SnGe2Se2Te (space group P3m1, no. 156) was studied in HSE06, where its calculated largest energy gap near the Fermi level equals 0.510 eV and its calculated gap between the highest occupied and lowest unoccupied levels equals 0.510 eV.
Within HISS, Bi substituting for Ca (site 1 of 3) in breyite (CaSiO3) (space group P-1) (1 in 6) is found to have a calculated largest energy gap near the Fermi level of 3.577 eV, a calculated gap between the highest occupied and lowest unoccupied levels of 2.310 eV, a net spin magnetization integrated over the cell of 1 μ_B and a largest local magnetic moment (spin contribution) of 0.245 μ_B.
Pt substituting for Al in AlSb (space group F-43m) (1 in 27) was studied in r²SCAN (remark: doubtful: the moment doesn't fit the electron count, so bands are partly filled on this k-mesh), where its calculated largest energy gap near the Fermi level equals 0.744 eV and its calculated gap between the highest occupied and lowest unoccupied levels equals 0.000 eV. When undoped AlSb (sphalerite, F-43m) is measured, the band gap is 1.58 eV (300 K, indirect).
SrSnO3 (space group Imma, no. 74) was studied in HSE06, where its calculated largest energy gap near the Fermi level equals 3.532 eV and its calculated gap between the highest occupied and lowest unoccupied levels equals 3.532 eV. In the lab, SrSnO3 (Pnma) shows a band gap of 4.0 eV (approximate value).
Within r2SCANh, rhombohedral Al4C3 (space group R-3m, no. 166) is found to have a calculated largest energy gap near the Fermi level of 2.259 eV and a calculated gap between the highest occupied and lowest unoccupied levels of 2.259 eV. Experiment gives it a band gap of 2.0 eV (approximate value).
Within LDA, Ba4SeTe3 (space group Pmmm) is found to have a calculated largest energy gap near the Fermi level of 1.518 eV and a calculated gap between the highest occupied and lowest unoccupied levels of 1.518 eV.
Within HSE06, Co_Pt in Fr2PtH2 (space group I4/mmm, no. 139) (1 out of 5) (remark: doubtful) is found to have a calculated largest energy gap near the Fermi level of 0.911 eV.
Within LDA, Zn_Tl (4-fold site) in Tl4ZrS4 (space group C2/m, no. 12) (1 out of 12) (remark: doubtful: the k-mesh, or the interpolation on it, may be too coarse) is found to have a calculated largest energy gap near the Fermi level of 1.228 eV.
Au_Cu in MgCu2F8 (space group I422, no. 97) (1 out of 8) was studied in HSE06, where its calculated largest energy gap near the Fermi level equals 2.668 eV and its calculated gap between the highest occupied and lowest unoccupied levels equals 2.668 eV.
Within HSE06, GeBi2Te4 (space group R-3m, no. 166) is found to have a calculated largest energy gap near the Fermi level of 1.077 eV and a calculated gap between the highest occupied and lowest unoccupied levels of 1.077 eV. When it is measured, the band gap is 0.2 eV.
V_Cu^× in Ba2UCu2S5 (space group C2/m, no. 12) (periodic cell with 30 atoms) was studied in HISS (remark: doubtful), where its calculated largest energy gap near the Fermi level equals 0.844 eV.
BiTeO4 (space group Cc, no. 9) was studied in HISS+SOC, where its calculated largest energy gap near the Fermi level equals 4.235 eV and its calculated gap between the highest occupied and lowest unoccupied levels equals 4.235 eV.
NaHClBr (space group Cm, no. 8) was studied in RS-DDH, where its calculated largest energy gap near the Fermi level equals 7.666 eV and its calculated gap between the highest occupied and lowest unoccupied levels equals 7.666 eV.
ZnWO4 (space group P2/c) was studied in CAM-B3LYP, where its calculated largest energy gap near the Fermi level equals 7.603 eV and its calculated gap between the highest occupied and lowest unoccupied levels equals 7.603 eV.
V_Sb^× (6-fold site) in MnSb4Se7 (space group C2/m, no. 12) (periodic cell with 36 atoms) was studied in HSEsol (remark: not the ground state), where its calculated largest energy gap near the Fermi level equals 0.923 eV, its net spin magnetization integrated over the cell equals 12 μ_B and its largest local magnetic moment (spin contribution) equals 4.437 μ_B.
Te_Sb in ordered InP0.75Sb0.25 (space group Amm2, no. 38) (1 out of 4) was studied in HSE06, where its calculated largest energy gap near the Fermi level equals 0.540 eV and its calculated gap between the highest occupied and lowest unoccupied levels equals 0.000 eV.
S_O in Ca2LaBiO6 (space group R-3, no. 148) (doped with 2.38% sulfur) was studied in HISS+SOC, where its calculated largest energy gap near the Fermi level equals 4.079 eV and its calculated gap between the highest occupied and lowest unoccupied levels equals 4.079 eV.
Cl_S (site 2 of 3) in ordered ZnS0.375Se0.625 (space group R3m, no. 160) (1 out of 9) was studied in HSE06, where its calculated largest energy gap near the Fermi level equals 1.922 eV and its calculated gap between the highest occupied and lowest unoccupied levels equals 0.000 eV.
V_Te^× (next to 2 Mg, 3 Pb and 1 Sn) in MgPb3Sn2Te6 (space group P-1, no. 2) (periodic cell with 36 atoms) was studied in HSE06, where its calculated largest energy gap near the Fermi level equals 0.948 eV and its calculated gap between the highest occupied and lowest unoccupied levels equals 0.948 eV.
Bi2Ge2O7 (space group C2/m, no. 12) was studied in MS1, where its calculated largest energy gap near the Fermi level equals 2.180 eV and its calculated gap between the highest occupied and lowest unoccupied levels equals 2.180 eV.
V_Te^× in Li3HTeO4 (space group P21/m, no. 11) (periodic cell with 36 atoms) was studied in HSE06+D3(BJ), where its calculated largest energy gap near the Fermi level equals 3.199 eV, its calculated gap between the highest occupied and lowest unoccupied levels equals 3.199 eV, its net spin magnetization integrated over the cell equals 2 μ_B and its largest local magnetic moment (spin contribution) equals 0.817 μ_B.
S substituting for Se in HgAl2SeTe3 (space group P1) (1 in 5) was studied in TM, where its calculated largest energy gap near the Fermi level equals 1.400 eV and its calculated gap between the highest occupied and lowest unoccupied levels equals 1.400 eV.
Within HSE06, ordered Ge0.625Si0.375 (space group P-4m2, no. 115) is found to have a calculated largest energy gap near the Fermi level of 0.990 eV and a calculated gap between the highest occupied and lowest unoccupied levels of 0.990 eV.
Within GW (G0W0 from HSE06), ZnGeO3 ilmenite is found to have a calculated largest energy gap near the Fermi level of 5.246 eV and a calculated gap between the highest occupied and lowest unoccupied levels of 5.246 eV.